First-principles data

| Formula | Space group | System | Functional | Remark | Result | measured |
|---|---|---|---|---|---|---|
| rhombohedral AgAlS2 | R3m | - | DFT-PBEsol | - | cell volume per atom 18.0 Å³ per atom | AgAlS2 (P3m1): volume = 18.14 Å³/atom (diffraction) |
| NbSi2C3 | P63mc | - | DFT-PBEsol | doubtful | room-temperature resistivity 136.8 μΩ cm | - |
| hexagonal Zr2Pt2GaAl | P-6m2 | - | DFT-HSE06 | doubtful: it includes the strain energy of another functional's geometry | E_f -1.07 eV per atom | - |
| trigonal SiGe | P-3m1 | biaxially strained by -1.5% in the (0001) plane | DFT-HSE06 | - | calculated smallest direct gap 0.997 eV; strain-induced change in total energy 7.212 meV per atom; average in-plane stress (tensile positive) -3.470 GPa | - |
| trigonal InAl3Sb2P2 | P3m1 | - | rMS-RPBEl | - | hole effective mass (harmonic mean over directions) 0.253 mₑ | - |
| tetragonal ZrZn | P4/mmm | - | DFT-r2SCAN | - | E_f -0.33 eV per atom | - |
| monoclinic Pt6CdAg3 | Pm | - | DFT-PBEsol | - | longitudinal wave speed cL in a polycrystal 4.173 km s⁻¹; shear sound speed (polycrystalline) 1.957 km s⁻¹; ΘD (elastic) 262.3 K | - |
| rhombohedral Sc2MgO4 | R3m | - | DFT-PBEsol | - | frequency of the lowest Γ-point optical mode (negative values denote imaginary frequencies) 109.7 cm⁻¹ | - |